Computed values

crystal, space group, case, method, computed widest gap near the Fermi level [eV], computed gap between filled and empty levels [eV], experiment
Ba2ZrTiO6, P4mm, "F substituting for O (next to 1 Ti), 1 in 24", HSE03, 3.632, 0.000, "undoped Ba2ZrTiO6 (alloy, Pm-3m): band gap = 3.3 eV (diffuse reflectance)"
RbMnSb, P4/nmm, "neutral Rb vacancy, under -1.5% of biaxial strain in the (001) plane (on the ordered crystal's own axes), 24-atom cell", PBEsol, 0.499, 0.000, -
tetragonal HgZn2Sn3P6 (mercury zinc tin phosphide), "P-4m2, No. 115", "Sn-site Ga (site 2 of 2), 1 in every 6 substituted", HSE03, 0.630, 0.000, -
ZrCoBi, F-43m, "neutral Bi vacancy, 24-atom cell", AM05, 0.353, 0.000, -
tetragonal Zn2HfO4 (zinc hafnium oxide), "I4_1/amd, No. 141", -, r2SCAN, 3.281, 3.281, -
rhombohedral KNbO3, R3m, "Cl substituting for O, 16.7% Cl", PBE, 1.384, 0.000, -
trigonal MgZnO2 (magnesium zinc oxide), "P3m1, No. 156", -, HSE06@PBE, 3.208, 3.208, "MgZnO2 (alloy, P63mc): band gap = 4.5 eV (film)"
monoclinic HfSi3O8, "P2, No. 3", "neutral O vacancy (site 2 of 4), simulation box of 24 atoms", HSE06, 4.191, 4.191, -